We ran mBJ on jadeite (NaAlSi2O6) (C2/c) (+1.5% biaxial strain in the (001) plane, other dimensions held) and found that its computed band gap is 7.51 eV.
When monoclinic ordered Sn₀.₂₅Si₀.₇₅O₂ (#10) (+0.8% biaxial strain in the (001) plane) is calculated with DFT-PBE, the computed band gap is 2.77 eV.
We ran DFT-r2SCAN on rhombohedral ordered SnSe₀.₅Te₀.₅ (#166) (on the lattice of Ge2SeTe) and found that its computed band gap is 0.00 eV.
We ran DFT (LDA) on monoclinic ordered NiGe₀.₆₂₅Si₀.₃₇₅ (#6) (+4.5% shear strain between [100] and [010]) and found that its computed band gap is 0.00 eV.
When CuMgS2 (P-4m2) is calculated with DFT-PBEsol, the computed band gap is 0.00 eV.
When trigonal CrAu₂ScO₄ (#164) is calculated with DFT-PBE, the computed band gap is 1.04 eV.
When wurtzite InN (P63mc) (-1.5% biaxial strain in the (0001) plane) is calculated with PBE0, the computed band gap is 1.42 eV. In the lab, unstrained InN (P63mc) shows a band gap of 0.7 eV (300 K, direct).
When CuPt-type In₀.₅Ga₀.₅P (+1.5% biaxial strain in the (0001) plane) is calculated with GW (G0W0 from PBE), the computed band gap is 1.04 eV. Experimentally, unstrained In0.5Ga0.5P (CuPt-ordered, R3m) has a band gap of 1.8 eV (298 K, approximate, spontaneously ordered sample).
We ran DFT-PBEsol on trigonal Cd₂MgPAs (#156) (+3.6% uniaxial strain along [11-20]) and found that its computed band gap is 0.00 eV.
We ran DFT-r2SCAN on Ag5PdSn2 (Pm) and found that its computed band gap is 0.00 eV.
When RuNiGe (P63/mmc) is calculated with DFT (LDA), the computed band gap is 0.00 eV.
We ran r2SCAN+rVV10 on monoclinic Sn₃Ni₃Si (#8) and found that its computed band gap is 0.00 eV.
When hexagonal ZnCa₅O₆ (#187) (+3% biaxial strain in the (0001) plane) is calculated with HSE06@PBE, the computed band gap is 3.62 eV.
We ran HSE06+D3(BJ) on beta-NaFeO2-type magnesium silicon nitride (+6.75% shear strain between [010] and [001]) and found that its computed band gap is 5.51 eV. In the lab, unstrained MgSiN2 (wurtzite-type superstructure, orthorhombic, Pna21) shows a band gap of 5.6 eV (powder, X-ray absorption and emission spectroscopy).
When hexagonal Mo₂WTaSe₈ (#187) (-1.6% biaxial strain in the (0001) plane) is calculated with DFT (LDA), the computed band gap is 0.00 eV.
When SnSiO4 (Cmmm) (-3% biaxial strain in the (001) plane) is calculated with r2SCANh, the computed band gap is 4.37 eV.